{"formula": "CaCo2SiPb", "sg": "I4mm", "xc": "r2SCAN+rVV10", "mean atomic volume [Å^3/atom]": 17.6}
{"formula": "Ag2InSb", "sg": "Pmmm, orthorhombic", "xc": "OFR2", "remark": "doubtful: it relaxed to a cell whose proportions differ from the given one's by over 8%", "mean atomic volume [Å^3/atom]": 22.6}
{"formula": "AuNiO2", "sg": "R-3m", "xc": "SevenNet-0 (machine-learned potential)", "mean atomic volume [Å^3/atom]": 12.1}
{"formula": "CdCa4SrTe6", "sg": "C2/m, monoclinic", "xc": "PET-OMAD-S (machine-learned potential)", "mean atomic volume [Å^3/atom]": 31.3}
{"formula": "LiNa5Sb2", "sg": "P4/mmm, tetragonal", "xc": "PBEsol", "mean atomic volume [Å^3/atom]": 25.0}
{"formula": "CsPbBr3", "sg": "R-3c", "case": "+3% biaxial strain in the (0001) plane", "experiment": "unstrained CsPbBr3 (Pnma): volume = 39.66 Å³/atom (293 K, diffraction)", "xc": "PBEsol", "mean atomic volume [Å^3/atom]": 40.1}
{"formula": "Ru3Zr5", "sg": "P4/mmm, tetragonal", "case": "under uniaxial strain of -2.25% in the [110] direction", "xc": "r2SCAN-L", "mean atomic volume [Å^3/atom]": 18.6}
{"formula": "Os3As2", "sg": "P-3m1, trigonal", "xc": "r2SCAN", "mean atomic volume [Å^3/atom]": 15.5}
{"formula": "Zn3RuCa2", "sg": "R-3m, rhombohedral", "xc": "SG4", "mean atomic volume [Å^3/atom]": 18.3}
{"formula": "Ga2CdTe2Se2", "sg": "C2, monoclinic", "xc": "PBEsol", "mean atomic volume [Å^3/atom]": 28.4}
{"formula": "VAlO4", "sg": "F-43m, cubic", "xc": "r2SCANh", "mean atomic volume [Å^3/atom]": 20.8}
{"formula": "Bi4Ir4Se3S", "sg": "R3, rhombohedral", "xc": "r2SCAN", "mean atomic volume [Å^3/atom]": 20.9}
{"formula": "RhEuSi", "sg": "P4/nmm, tetragonal", "xc": "HSE06", "remark": "doubtful: it relaxed to a cell whose proportions differ from the given one's by over 8%", "mean atomic volume [Å^3/atom]": 22.6}
{"formula": "ZnLiKO2", "sg": "P3m1, trigonal", "xc": "WC", "mean atomic volume [Å^3/atom]": 12.6}
{"formula": "B3PAsSb", "sg": "P3m1, trigonal", "case": "under uniaxial strain of +0.8% in the [0001] direction", "xc": "MACE-MPA-0 (machine-learned potential)", "mean atomic volume [Å^3/atom]": 14.7}
{"formula": "NbBa2O4", "sg": "I4/mmm, tetragonal", "xc": "PBEsol", "mean atomic volume [Å^3/atom]": 15.7}